First-principles data

We ran GGA-PBE on the (100) surface plane of orthorhombic CaMnO₃ (calcium manganese oxide) (Pnma) (8.0 Å thick) (remark: not the ground state) and found that its EA is 5.3 eV.

We ran vdW-DF on rhombohedral MnBi₂Se₂Te₂ (R3m) and found that its net spin moment is 0.7 μ_B/atom.

We ran GGA-PBEsol on the (0001) surface plane of hexagonal close-packed metallic lithium (5.0 Å thick) and found that its density of states N(E) averaged over approximately EF ± 0.2 eV is 0.541 states/eV per atom.

We ran GGA-PBEsol on the (100) surface plane of orthorhombic TiSi (titanium monosilicide) (Cmmm) (10.8 Å thick) and found that its surface energy is 1.8 J/m².

When the (11-20) surface plane of rhombohedral In₅P₂AsSb₂ (R3m) (4.4 Å thick) is calculated with GGA-PBEsol, the VBM depth below vacuum is 5.1 eV.

We ran r²SCAN on P substituting for O in a sheet of WO2 (12.5% P) (remark: doubtful) and found that its E_vac − EF is 6.9 eV.

We ran SevenNet-l3i5 (machine-learned potential) on orthorhombic MoMnCo₂P₂ (Pmn2₁) and found that its Voigt–Reuss–Hill shear modulus is 58.12 GPa, its Hill Young's modulus EH is 158.5 GPa and its highest phonon frequency at q = 0 for the cell used in the calculation is 398.6 cm-1.

Measurements on Ta2O5 (phase not stated) find an electron affinity of 3.3 eV. We ran GGA-PBEsol on the (010) surface of Ta2O5 (Cmmm) (19.5 Å film) and found that its EA is 4.8 eV.

In the lab, KYS2 (R-3m) shows a band gap of 4.01 eV (doped, band edge in photoluminescence excitation). We ran HSE06 on the (11-20) surface plane of rhombohedral KYS₂ (R-3m) (8.1 Å thick) and found that its theoretical bandgap is 3.5 eV.

As measured, Al0.5In0.5P (alloy, F-43m) has a smallest direct gap of 2.61 eV (film, 6e+17 carriers per cm³, p-type cladding layer in laser structure, photoreflectance). We ran HSE03 on orthorhombic InAlP₂ (Pmc2₁) and found that its theoretical direct gap Eg,dir is 2.290 eV.

We ran r²SCAN on a neutral Al-on-Ga antisite (site 5 of 5) in Ga5Al3N8 (P3m1) (48-atom cell) and found that its mean radial displacement of the defect's first coordination shell (positive outward) is -0.050 Å and its largest displacement of a host atom is 0.057 Å.

We ran GGA-PBE on neutral antisite Si on the Pt sublattice in cubic PtPdSi (F-43m) (24-atom supercell, referenced to the pure elements) and found that its E_form is 2.2 eV.

When orthorhombic Al₃BN₄ (Cmc2₁) is calculated with B3LYP, the theoretical largest spacing between adjacent energy levels near the Fermi level is 5.754 eV and the theoretical HOMO-LUMO energy gap ΔEHL is 5.754 eV.

As measured, CrTe2 (P-3m1) has a saturation moment per atom of 0.5667 μB. We ran r²SCAN+rVV10 on 1T-CrTe2 (P-3m1) and found that its net spin moment is 0.8 μ_B/atom.

We ran PW91 on cubic Ge (germanium) (Ia-3) and found that its density of states N(E) averaged over approximately EF ± 0.2 eV is 0.190 states/eV per atom.

Measurements on SnS (Fm-3m) find a volume of 24.39 Å³/atom (diffraction). We ran PET-OMat-S (machine-learned potential) on rock-salt SnS (Fm-3m) and found that its mean atomic volume is 25 Å³/atom.